Simulation summary

r2SCAN+rVV10 run on LiGe10MoTe8Se4 in P3m1 finished: V/N = 25.3 Å³/atom
r2SCAN meta-GGA run on strontium nickel boride (SrNi4B) in P6/mmm finished: V/N = 12.9 Å³/atom
r2SCAN meta-GGA run on erbium manganese nitride (Er2MnN3) in Immm finished: V/N = 12.4 Å³/atom
r2SCAN meta-GGA run on intermetallic FeNi2Rh in P4/mmm finished: V/N = 11.9 Å³/atom
r2SCAN meta-GGA run on lanthanum aluminum nitride (La2AlN3) in C2/c finished: V/N = 15.3 Å³/atom
DFT (PBEsol) run on orthorhombic yttrium orthoferrite in Pnma finished: V/N = 11.0 Å³/atom [experimental value: volume 11.19 Å³/atom (diffraction)]
r2SCAN meta-GGA run on lanthanum copper antimonide (La4CuSb4) in P-43m finished: V/N = 31.9 Å³/atom
HSE06 hybrid DFT run on AgBiO3 in R-3 finished: V/N = 15.1 Å³/atom [experimental value: volume 14.81 Å³/atom (diffraction)]
r2SCAN+rVV10 run on ordered MoTe1.5Se0.5 in Cmce finished: V/N = 24.5 Å³/atom
r2SCAN+U+rVV10 run on Ti2GeMo(PO4)6 in R3 finished: V/N = 12.8 Å³/atom
r2SCAN+rVV10 run on NaLiMgSnSe4 in P21 finished: V/N = 27.5 Å³/atom
r2SCAN meta-GGA run on gamma-CuI in F-43m finished: V/N = 27.3 Å³/atom [experimental value: volume 29.08 Å³/atom (diffraction)]